monoclinic gadolinium titanate (Gd$_{2}$Ti$_{2}$O$_{7}$) (C2/m), (010) slab, Gd-terminated, with 2 O beneath, from the bulk band edges by r²SCAN => electron affinity 1.35 eV
rhombohedral barium hypomanganate (Ba$_{3}$Mn$_{2}$O$_{8}$) (R$\bar{3}$m), (01$\bar{1}$2) slab, O-terminated, with Ba beneath, from the bulk band edges by HSE => electron affinity 2.22 eV
tetragonal BaPr$_{2}$MnS$_{5}$(001) (I4/mcm), terminated by a half-occupied layer of S, with BaMn beneath, from the bulk band edges by HSE (remark: 4f levels left out) => electron affinity 4.54 eV
monoclinic sodium cyanamide (Na$_{2}$CN$_{2}$) (C2/m), (010) slab, Na$_{2}$CN$_{2}$-terminated, with Na$_{2}$CN$_{2}$ beneath, from the bulk band edges by r²SCAN => electron affinity 0.80 eV
orthorhombic AgAsS(010) (Pnma), AgAsS-terminated, with AgAsS beneath, from the bulk band edges by r²SCAN => electron affinity 4.90 eV
calcium ferrite-type magnesium aluminum oxide(201) (Pnma), Al-terminated, with O beneath, from the bulk band edges by r²SCAN => electron affinity 1.85 eV
orthorhombic strontium dihydroxide (Sr(OH)$_{2}$) (Pnma), (100) slab, H-terminated, with H and O beneath, from the bulk band edges by r²SCAN => electron affinity 0.41 eV
rock-salt calcium monoselenide(110) (Fm$\bar{3}$m), terminated by a half-occupied layer of CaSe, with CaSe beneath, from the bulk band edges by HSE => electron affinity 2.29 eV; vs expt.: CaSe (Fm-3m): electron affinity 2.32 eV (temperature dependence of conductivity and thermionic emission)
triclinic Ba$_{2}$BiIrO$_{6}$(111) (P$\bar{1}$), terminated by a half-occupied layer of Bi, with Ba beneath, from the bulk band edges by r²SCAN => electron affinity 2.93 eV
tetragonal Ti$_{2}$Mn$_{2}$CoIrSi$_{2}$(100) (P$\bar{4}$m2), TiMnIrSi-terminated, with TiMnCoSi beneath, from the bulk band edges by r²SCAN => electron affinity 4.20 eV
Ca4MgS5 (Immm), (010) surface, ending in Ca4MgS5 over Ca4MgS5, from the bulk band edges by HSE => electron affinity 1.87 eV
monoclinic BaSb$_{2}$F$_{8}$(11$\bar{1}$) (C2/m), F-terminated, with 2 F beneath, from the bulk band edges by r2SCAN+rVV10 => electron affinity 2.30 eV